DFT results

crystal & space group & case & measured & functional & remark & formation energy from the elements [eV/atom] \\
\hline
orthorhombic CrB & - & - & formation enthalpy = -75.31 kJ/mol (298 K) & rev-vdW-DF2 & doubtful: it includes the strain energy of another functional's geometry & -0.52 \\
TaSiC2 & P6_3mc, #186 & - & - & SevenNet-l3i5 (machine-learned potential) & - & -0.02 \\
ordered In0.5Ga0.5Se0.5Te0.5 & Pm, #6 & - & - & DFT (LDA) & doubtful: it includes the strain energy of another functional's geometry & -0.37 \\
Cd2ZnTe3 & Cc, #9 & - & - & PBE+D3 & doubtful: it includes the strain energy of another functional's geometry & -0.42 \\
HfZr2N3 & I4/mmm, #139 & - & - & DFT-PBEsol & doubtful: it includes the strain energy of another functional's geometry & -1.96 \\
PtPdSi2 & Pmn2_1, #31 & - & - & DFT (LDA) & - & -0.69 \\
Y4InCu3 & Im-3m & - & - & DFT-r2SCAN & - & -0.29 \\
Hf3Zr3N6SO2 & Cm, #8 & - & - & DFT-PBEsol & - & -2.06 \\
CsRbSnI6 & F-43m, #216 & - & - & DFT (LDA) & - & -1.27 \\
Na4SiGeS4O2 & Cm & - & - & PBEsol+D3(BJ) & doubtful: it includes the strain energy of another functional's geometry & -1.44 \\
ZnSiCl6 & R-3, #148 & - & - & PET-OMat-S (machine-learned potential) & - & -1.10 \\
Hf2ZrS4Se2 & C2/m, #12 & nanosheet, 1 monolayer & - & PET-OMAD-S+D3(BJ) (machine-learned potential) & - & -1.42 \\
TiPtSe2Te2 & P3m1, #156 & nanosheet, 1 monolayer & - & rVV10+SOC & doubtful: it includes the strain energy of another functional's geometry & -0.46 \\
ScBN2 & C2/m & - & - & DFT-PBE & - & -1.08 \\
In2O3 & C2/m, #12 & - & In2O3 (Ia-3): formation enthalpy = -925.8 kJ/mol, or -1.919 eV/atom (298 K, Kubaschewski thermochemical tables) & MACE-MPA-0 (machine-learned potential) & - & -1.66 \\
rutile HfO2 & P4_2/mnm, #136 & - & HfO2 (phase not stated): formation enthalpy = -1113 kJ/mol (298 K) & SevenNet-l3i5 (machine-learned potential) & - & -3.53 \\
ordered YSc0.5Ga0.5N2 & C2/m, #12 & - & - & PET-OMat-S (machine-learned potential) & - & -1.29 \\
SnSSe & P3m1, #156 & - & - & r2SCAN+D3(BJ) & doubtful: it includes the strain energy of another functional's geometry & -0.49 \\
ZrHf2SiO8 & Pmmm, #47 & - & - & DFT-PBE & - & -3.03 \\
SrRuO3 & I4/mcm & - & - & DFT-PBEsol & - & -1.87 \\
ordered MoS1.25Te0.25Se0.5 & Pm, #6 & - & - & PBE+D3(BJ) & - & -0.82 \\
GeSn3O8 & P2/m & - & - & DFT-PBEsol & - & -1.71 \\
HgSnSe3 & P3m1, #156 & - & - & PET-OMat-S (machine-learned potential) & doubtful: it includes the strain energy of another functional's geometry & -0.14 \\
Mg4SO3 & Pm-3m, #221 & - & - & PBE+D3(BJ) & - & -2.18 \\
Ag3TeS3Cl & R3m, #160 & - & - & rSCAN & doubtful: it includes the strain energy of another functional's geometry & -0.25 \\
IrAsI & P3m1 & - & - & optB88-vdW & - & -0.09 \\
HfPtSe3Te & Pm & - & - & rev-vdW-DF2 & - & -0.73 \\
HfSTe & P3m1, #156 & nanosheet, 1 monolayer & - & PBE+D3(BJ) & - & -1.14 \\
skippenite (Bi2Se2Te) & - & - & formation enthalpy = -128 kJ/mol & r2SCAN+D3(BJ) & - & -0.35 \\
As2Se3 & P21/c & sheet, 1 layer & - & PBE+D3(BJ) & - & 0.05 \\
PtAsBr & P3m1, #156 & nanosheet, 1 monolayer & - & PBE+D3(BJ) & - & -0.22 \\
ScInGeSiO7 & P1 & - & - & DFT-PBEsol & - & -2.49 \\